Calculated properties

| formula | space group | case | measured | method | remark | theoretical band gap E_g [eV] |
|---|---|---|---|---|---|---|
| C40 niobium disilicide(0001) surface | - | 8.8 Å thick film | bulk NbSi2 (P6222): band gap = 0 eV (a metal, no gap) | DFT (LDA) | - | 0.00 |
| aluminum nitride | - | - | band gap = 5.9 eV | HSE06@PBE | - | 5.32 |
| ordered PtS0.5Se1.5 | - | 2D form | - | HSE03 | - | 1.88 |
| NbMo2(100) surface | Fmmm | 7.9 Å thick film | - | DFT (LDA) | - | 0.00 |
| gamma-InSe | R3m | sheet, 3 layers | InSe (layered, R3m): band gap = 1.25 eV (few layers, 300 K, photocurrent spectroscopy) | DFT (LDA) | - | 0.62 |
| NbWTe4 | Pmn21 | - | - | PBE+D3(BJ) | - | 0.00 |
| hexagonal GaTe | P63/mmc | sheet, 2 layers | GaTe (P63/mmc): smallest direct gap = 1.45 eV (film, optical transmission) | HSE06@PBE | - | 1.31 |
| GeBiSbTe4 | R3m | 2D form, 2L | bulk GeBiSbTe4 (trigonal, R-3m): band gap = 0.2 eV | r²SCAN+rVV10 | - | 0.63 |
| K2NiF4-type cesium tetrachlorocadmate(100) surface | - | 10.8 Å thick film | Cs2CdCl4 (Ruddlesden-Popper n=1, I4/mmm): optical gap = 4.91 eV (nanostructure, 11 nm, diffuse reflectance UV-vis) | DFT-HSE06 | - | 4.43 |
| Ni2AuSn | - | slab cut parallel to the (110) plane, around 9 angstroms thick, outermost tin swapped out for bismuth | - | DFT-PBE | - | 0.00 |
| GaAlNP(11-20) surface | R3m | 7.0 Å thick film | - | DFT-r2SCAN | - | 0.92 |
| Sb2Se3 | Pnma | sheet, 1 layer | bulk Sb2Se3 (orthorhombic, Pnma): band gap = 1.2 eV | HSE06@PBE | - | 1.33 |
| Ga8PN7 | Fm-3m | - | - | DFT (LDA) | - | 0.00 |
| Ba2ZrTiO6 | P4/mmm | - | Ba2ZrTiO6 (alloy, Pm-3m): band gap = 3.3 eV (diffuse reflectance) | DFT-PBE | - | 2.33 |
| Sn5Si2Ge3 | R3m | - | - | DFT-PBEsol | - | 0.00 |
| NiFe(001) surface | Pmma | 17.2 Å thick film | - | DFT-PBEsol | - | 0.00 |
| hexagonal sodium antimonide(0001) surface | P63/mmc | 19.1 Å thick film | bulk Na3Sb (α, P63/mmc): band gap = 1.1 eV | HSE06@PBE | - | 1.07 |
| AgGaBr4 | C2/m | 2D form, thickness 1 layer | - | PBE+D3 | - | 1.43 |
| zinc-blende BP | F-43m | (110) surface, 11.2 Å film | bulk BP (F-43m): band gap = 2.2 eV (powder, optical spectroscopy) | DFT-PBEsol | doubtful: the gap is so narrow that the bands may be crossed or inverted | 0.13 |
| BaCd | Pm-3m | - | - | LAK | - | 0.00 |
| hafnium silicate | F-43m | - | HfSiO4 (amorphous): band gap = 6.0 eV | HSE06@PBE | - | 6.39 |
| rutile MgF2 | P42/mnm | (001) surface, 7.7 Å film | bulk MgF2 (P42/mnm): band gap = 12.0 eV | revTPSS | - | 6.24 |
| Sn3S2Se4 | C2/m | 2D form, 2L | - | r²SCAN+D3(BJ) | - | 1.29 |
| Ge2SSe | Pmc21 | sheet, 1 layer | bulk Ge2SSe (alloy, Pnma): band gap = 1.28 eV (optical absorption) | GLLB-SC | - | 2.13 |
| trisodium oxybromide | Pm-3m | - | - | HSE06@PBE | - | 3.49 |
| FeB-type hafnium monosilicide(100) surface | - | 3.5 Å thick film | - | rVV10 | - | 0.00 |
| zinc-blende aluminum phosphide | - | - | band gap = 2.45 eV (300 K, indirect) | RPBE | - | 1.75 |
| CuTe2Cl | P21/c | 2D form, 2L | bulk CuTe2Cl (P21/c): optical gap = 1.2 eV (single crystal, 298 K, spectral reflectance) | DFT-HSE06 | - | 1.41 |
| β-silicon nitride | P63/m | - | Si3N4 (amorphous): band gap = 5.0 eV (298 K) | HSE06@PBE | - | 5.79 |
| AgCdSb(110) surface | F-43m | 6.9 Å thick film | - | DFT-PBEsol | - | 0.00 |
| ordered Hf0.8Zr0.2Se2 | C2/m | - | - | HSE06@PBE | - | 1.23 |
| AuCuSn2 | P-3m1 | - | - | PBE+D3 | - | 0.00 |